Computed values

HSE06 gives SrTi3O6 (P4/mmm) a magnetization M of 0.20 μB per atom.
MACE-MPA-0 (machine-learned potential) predicts that tetragonal Be3CdO4 (I-42m) has a bulk elastic modulus of 164 GPa.
rev-vdW-DF2 predicts that 2H-WS2 (P63/mmc) (remark: without LO-TO splitting) has a highest-frequency Γ mode without LO–TO splitting of 430 cm⁻¹. When it is measured, the highest zone-centre phonon is 438.3 cm⁻¹ (powder, 300 K, infrared reflectance).
PBE+D3(BJ) gives AuGaSSe (R3m) a calculated density of 7.258 g/cm^3, a ⟨dNN⟩ of 2.436 angstrom, a lattice parameter along the a axis of 3.596 angstrom, a lattice parameter c of 23.15 angstrom and an average nearest-neighbor distance at the 4-coordinate Au site of 2.535 angstrom.
r²SCAN predicts that B2 W0.5Mo0.5 (-4.5% [111] uniaxial strain, lateral dimensions fixed) has a DOS near EF (about ±0.2 eV) of 0.466 states/eV per atom, an E_strained − E_unstrained of 54.79 meV atom⁻¹ and a uniaxial tensile stress (negative in compression) of -26.27 GPa.
r²SCAN gives tetragonal HfWSe5 (I4mm) (under 3 GPa pressure) a calculated band gap of 0.00 eV.
PBEsol predicts that rhombohedral ordered CdS0.5Se0.5 (R3m) (biaxially strained by +1.5% in the (0001) plane) has a me* of 0.07 m0.
r²SCAN predicts that orthorhombic YSc2In2N5 (Immm) (biaxially strained by +1.6% in the (001) plane) (remark: doubtful) has a hole effective mass (harmonic mean over directions) of 0.406 m0.
PET-OMat-S (machine-learned potential) gives rhombohedral Cr2AlNbSe6 (R3) (biaxially strained by +0.75% in the (0001) plane) a volume of 21.1 Å³/atom.
r²SCAN gives monoclinic Li3CrAl2O6 (P21/c) a highest spin magnetic moment among all atomic sites of 2.880 Bohr magnetons.
PET-OMat-S (machine-learned potential) predicts that monoclinic AlGa2P3O12 (C2) ([010] axis strained uniaxially by +2%) has a volume of 13.8 Å³/atom.
PBEsol predicts that cubic Co3CdN (Pm-3m) (FM spin arrangement) has a DOS near EF (about ±0.4 eV) of 0.981 states/eV per atom, a spin polarization near EF of -44.72 % and a highest spin magnetic moment among all atomic sites of 1.026 Bohr magnetons.
optB88-vdW predicts that orthorhombic LiYAgP2 (Pmmm) ([010] axis strained uniaxially by -2%) has a DOS near EF (about ±0.2 eV) of 0.424 states/eV per atom.
PBE+D3(BJ) gives IrTe2 (P-3m1) (+3% biaxial strain in the (0001) plane) a lattice parameter along the a axis of 4.057 angstrom, a lattice parameter c of 5.133 angstrom, a calculated density of 10.15 g/cm^3, a ⟨dNN⟩ of 2.680 angstrom, a shortest Te–neighbor distance in the first coordination shell of 2.680 angstrom and a maximum first-shell bond length around tellurium of 2.680 angstrom. In experiments on unstrained IrTe2 (CdI2 type, P-3m1), a = 3.93, c = 5.393 Å. In experiments on unstrained IrTe2 (P-3m1), the density is 10.3 g/cm³ (X-ray density).
HSE06@PBE gives rhombohedral ordered AgTa0.5Nb0.5O3 (R3) (biaxially strained by +4.5% in the (0001) plane) a calculated band gap of 3.48 eV.
LDA gives tetragonal Ni9In3C (P4/mmm) (remark: doubtful: it includes the strain energy of another functional's geometry) a ΔEf of -0.09 eV/atom.
MACE-MPA-0 (machine-learned potential) predicts that trigonal ScIn2B3N6 (P31m) (remark: without LO-TO splitting) has a highest-frequency Γ mode without LO–TO splitting of 999 cm⁻¹.
r²SCAN gives cubic AgVO3 (Fd-3m) a Voigt-Reuss-Hill Poisson ratio ν_VRH of 0.361, a polycrystalline longitudinal elastic wave velocity vl of 6.338 km/s, a S-wave velocity of the polycrystalline material of 2.953 km/s and a Debye characteristic temperature from elastic data of 432.6 K.
r²SCAN gives orthorhombic Mg3PAs (Pmm2) (biaxially strained by +2% in the (001) plane) a volume of 23.4 Å³/atom.
LAK gives orthorhombic Pb2FeNbO6 (Pmm2) (antiferromagnetic order between adjacent (010) planes) (remark: doubtful: it includes the strain energy of another functional's geometry) a ΔE relative to the FM-initialized calculation of -363.4 meV per Fe atom.
r2SCAN+D3(BJ) predicts that trigonal ordered AlTe0.5Se0.375S0.125 (P3m1) has a me* of 0.58 m0.
PBE+D3 gives Ga6Se5S (Cm) a hole effective mass (harmonic mean over directions) of 0.234 m0.
PBEsol gives tetragonal ordered Hf0.75Zr0.25O2 (P-42m) (biaxially strained by +0.5% in the (001) plane) a volume of 11.0 Å³/atom.
r2SCAN+D3(BJ) gives 2H-GaP a bulk elastic modulus of 93 GPa. When GaP (cubic, F-43m) is measured, the bulk modulus is 89 GPa.